First-principles data

compound & space group & system & functional & result & experiment \\
\hline
KNaCdSnS4 & C2 & - & PBEsol & D_calc 3.610 g/cm³; average nearest-neighbour interatomic distance 2.587 angstrom; a-axis lattice constant 8.405 angstrom; lattice parameter b 25.65 angstrom; c-axis lattice parameter 6.806 angstrom; cell angle beta (conventional cell) 127.6 deg & - \\
hexagonal La2O3 & P-3m1 & - & PBEsol & D_calc 6.778 g/cm³; average nearest-neighbour interatomic distance 2.419 angstrom; a-axis lattice constant 3.906 angstrom; c-axis lattice parameter 6.041 angstrom; average distance from the La site to its 7 nearest neighbors 2.509 angstrom & density 6.58 g/cm³, a = 3.937, c = 6.132 Å (P-3m1 lanthanum oxide, powder XRD) \\
Mg4HfGeO8 & C2/m & - & r2SCAN & D_calc 5.149 g/cm³; average nearest-neighbour interatomic distance 1.953 angstrom; a-axis lattice constant 10.42 angstrom; lattice parameter b 5.971 angstrom; c-axis lattice parameter 6.056 angstrom; cell angle beta (conventional cell) 125.3 deg & - \\
MnFe3PdNi3 & Imm2 & - & PBEsol & D_calc 9.065 g/cm³; average nearest-neighbour interatomic distance 2.494 angstrom; a-axis lattice constant 3.589 angstrom; lattice parameter b 3.602 angstrom; c-axis lattice parameter 14.31 angstrom; average distance from the Pd site to its 12 nearest neighbors 2.573 angstrom & - \\
Sn2ZrPbO6 & P4mm & - & r2SCAN & D_calc 7.416 g/cm³; average nearest-neighbour interatomic distance 2.130 angstrom; a-axis lattice constant 4.121 angstrom; c-axis lattice parameter 8.330 angstrom; average distance from the Zr site to its 5 nearest neighbors 2.067 angstrom & - \\
V4Ni3Co & P4/mmm & - & PBEsol & D_calc 7.830 g/cm³; average nearest-neighbour interatomic distance 2.474 angstrom; a-axis lattice constant 3.058 angstrom; c-axis lattice parameter 9.949 angstrom; mean first-shell distance at the Ni site 2.620 angstrom & - \\
LaAuTe2 & R-3m & - & r2SCAN & D_calc 7.934 g/cm³; average nearest-neighbour interatomic distance 3.115 angstrom; a-axis lattice constant 4.634 angstrom; c-axis lattice parameter 19.95 angstrom; average distance from the La site to its 6 nearest neighbors 3.227 angstrom & - \\
Sr2MgNbO6 & C2/m & - & r2SCAN & D_calc 5.043 g/cm³; average nearest-neighbour interatomic distance 2.115 angstrom; a-axis lattice constant 9.794 angstrom; lattice parameter b 5.650 angstrom; c-axis lattice parameter 5.666 angstrom; cell angle beta (conventional cell) 125.3 deg & - \\
Ru3Cu7 & Cm & - & PBEsol & D_calc 10.24 g/cm³; average nearest-neighbour interatomic distance 2.517 angstrom; a-axis lattice constant 15.56 angstrom; lattice parameter b 2.632 angstrom; c-axis lattice parameter 6.100 angstrom; cell angle beta (conventional cell) 103.9 deg & - \\
Zr4C2NO & P2/m & - & r2SCAN & D_calc 6.900 g/cm³; average nearest-neighbour interatomic distance 2.299 angstrom & - \\
La2S2Se & R-3m & - & rev-vdW-DF2 & D_calc 4.601 g/cm³; average nearest-neighbour interatomic distance 2.849 angstrom; a-axis lattice constant 4.366 angstrom; c-axis lattice parameter 27.61 angstrom; average distance from the La site to its 6 nearest neighbors 2.974 angstrom & - \\
ZnY2Pd3 & P4/mmm & biaxially strained by -1% in the (001) plane & r2SCAN & D_calc 8.279 g/cm³ & - \\